Simulation summary

HSE06@PBE gives a 2D slab of MgSnS$_2$ (remark: doubtful) an ionization potential (IP) of 6.61 eV. r2SCAN meta-GGA predicts that monoclinic ZnN$_4$H$_8$Br$_2$ (C2/m) (ε$_{biax}$ = +2% in the (001) plane) has an effective mass of electrons of 0.59 m_0. CHGNet 0.3.0 (machine-learned potential) gives orthorhombic HfWCo (Fmmm) (ε$_{biax}$ = +0.75% in the (100) plane) a strain energy per atom of 1.043 meV per atom and a mean biaxial stress (tension positive) of 1.534 GPa. PBE+D3(BJ) gives tetragonal AlBAs$_2$ (P-4m2) an elastic-constant Debye temperature T$_D$ of 483.2 K. GGA-PBE gives a sheet of Sb2S3 (+4.8% uniaxial strain along a shortest lattice vector, other dimensions held) a strain energy per atom of 13.88 meV per atom and a uniaxial membrane stress (negative in compression) of 3.398 N/m. LAK predicts that orthorhombic SnGe (Pmma) has a cell volume per atom of 30.8 Å3/atom. DFT-LDA predicts that monoclinic Sn$_3$GeS$_8$ (P2/m) has a hole effective mass (harmonic mean over directions) of 0.382 m_0. GGA-PBE gives orthorhombic GaAl$_2$Sb$_3$ (Imm2) (+2% [010] uniaxial strain, lateral dimensions fixed) an effective mass of electrons of 0.04 m_0. WC predicts that a 2D slab of WSSe (uniaxially strained by +4% along a shortest lattice vector, transverse dimensions unchanged) has an effective mass of electrons of 0.28 m_0. GGA-PBE gives monoclinic Ba$_2$Sb$_2$O$_5$ (P2$_1$/c) (ε$_{biax}$ = +2% in the (001) plane) (remark: doubtful) a hole effective mass (harmonic mean over directions) of 1.495 m_0. GGA-PBE gives cubic VNiSi (F-43m) (ε$_{biax}$ = +1.5% in the (111) plane) a calculated E$_g$ of 0.00 eV. DFT-LDA predicts that rhombohedral Sc$_2$YInO$_6$ (R3) (ε$_{biax}$ = +1.5% in the (0001) plane) has an effective mass of electrons of 0.51 m_0. GGA-PBE predicts that tetragonal Sr$_2$SnNbO$_6$ (P4/mmm) has a theoretical density of 5.761 g/cm³, an avg. NN distance r$_{NN}$ of 2.207 angstrom, a lattice constant a of 4.102 angstrom, a lattice constant c of 8.273 angstrom and a mean bond length between the Sn site and its 6 nearest neighbours of 2.077 angstrom. WC gives monoclinic Fe$_3$Co$_5$ (Pm) a mean density of states in a window of roughly ±0.2 eV centred on E$_F$ of 0.768 states/eV per atom, a spin polarisation near the Fermi level of -46.32 % and a max. atomic spin moment m$_s$ of 2.623 μB. SevenNet-l3i5 (machine-learned potential) predicts that CrMoN2 (Cc) has a G$_{Hill}$ of 149.3 GPa, an E$_{VRH}$ of 386.4 GPa, a polycrystalline Poisson's ratio ν (Hill average) of 0.293, a polycrystalline longitudinal sound velocity of 8.028 km/s, a polycrystalline shear wave velocity of 4.340 km/s and an elastic-constant Debye temperature T$_D$ of 687.9 K. PBE+D3(BJ) gives Hf4Se5Te3 (Cm) (Cm order with 50% unlike pairs) a cell volume per atom of 26.1 Å3/atom. Experimentally, unstrained SbI3 (R-3) has a band gap of 2.3 eV. HSE06@PBE predicts that hexagonal SbI$_3$ (P6$_3$) (ε_[11-20] = -2.4%, uniaxial) has a calculated E$_g$ of 2.16 eV. In the lab, unstrained InN (P63mc) shows a band gap of 0.7 eV (photoluminescence). DFT-LDA predicts that hexagonal InN (applied [0001]–[1-100] shear of +1.2%) has a calculated E$_g$ of 0.00 eV. GGA-PBEsol predicts that HfNbTi2Si4 (Pmmm) (-1% biaxial strain in the (001) plane) has a lattice constant a of 3.582 angstrom, a lattice constant b of 4.399 angstrom, a lattice constant c of 7.645 angstrom, a theoretical density of 6.610 g/cm³, an avg. NN distance r$_{NN}$ of 2.591 angstrom and a minimum first-shell distance around Si of 2.555 angstrom. GGA-PBEsol gives Ta2W3N5 (Cm) (+3% biaxial strain in the (010) plane) a mean density of states in a window of roughly ±0.2 eV centred on E$_F$ of 0.434 states/eV per atom, a strain energy per atom of 44.68 meV per atom and a mean biaxial stress (tension positive) of 22.11 GPa. r2SCAN meta-GGA predicts that AgNiAsCl (R3m) (at 5 GPa) has a mean density of states in a window of roughly ±0.2 eV centred on E$_F$ of 0.580 states/eV per atom and a mean magnitude of the group velocity on the Fermi surface of 3.124 10⁵ m/s. r2SCAN+SOC predicts that cubic Cs$_2$InYBr$_6$ (Fm-3m) has a lowest q = 0 optical phonon frequency ν$_{opt}$ (minus sign if imaginary) of -29.29 1/cm. r2SCAN meta-GGA predicts that monoclinic In$_2$Al$_2$PAs$_3$ (Pm) has a calculated smallest direct gap of 1.401 eV. GGA-PBEsol gives trigonal RuCo$_2$Si$_6$ (P-3m1) (ε_[0001] = +1.5%, uniaxial) a mean density of states in a window of roughly ±0.2 eV centred on E$_F$ of 0.344 states/eV per atom, a strain energy per atom of 1.704 meV per atom and a uniaxial normal stress (compression negative) of 2.510 GPa. AM05 predicts that rutile VO$_2$ (P4$_2$/mnm) has a mean density of states in a window of roughly ±0.2 eV centred on E$_F$ of 0.509 states/eV per atom, a spin polarisation near the Fermi level of 80.17 % and a max. atomic spin moment m$_s$ of 0.779 μB. PET-OMat-S (machine-learned potential) gives trigonal RuPd$_2$NiSi$_2$ (P3m1) a cell volume per atom of 13.5 Å3/atom. rev-vdW-DF2 predicts that trigonal LiBS$_2$ (P3m1) (ε_[0001] = +1%, uniaxial) has a cell volume per atom of 15.2 Å3/atom. GGA-PBE predicts that hexagonal In$_2$SSe$_2$ (P-6m2) has a cell volume per atom of 27.6 Å3/atom. GGA-PBEsol gives BaSrHf2O6 (P4/mmm) (P4/mmm order with 33% unlike pairs) a cell volume per atom of 14.0 Å3/atom. SevenNet-l3i5 (machine-learned potential) gives hexagonal InAlS$_3$ (P6$_3$/mmc) (ε_[11-20] = +0.5%, uniaxial) a cell volume per atom of 21.2 Å3/atom. Experimentally, SiO2 (amorphous) has an electron mass of 0.5 m_e (film, tunnelling effective mass, thermally grown thin oxide, Fowler-Nordheim tunnelling). GLLB-SC gives monoclinic SiO$_2$ (C2/c) (ε_[100] = -0.75%, uniaxial) an effective mass of electrons of 0.58 m_0. Experimentally, BiAlO3 (perovskite, R3c) has a density of 8.201 g/cm³ (from unit-cell volume). PBE+D3(BJ) gives orthorhombic BiAlO$_3$ (Pmm2) a theoretical density of 7.688 g/cm³, an avg. NN distance r$_{NN}$ of 2.002 angstrom, a lattice constant a of 3.001 angstrom, a lattice constant b of 3.932 angstrom, a lattice constant c of 5.197 angstrom and a mean bond length between the Al site and its 6 nearest neighbours of 1.970 angstrom.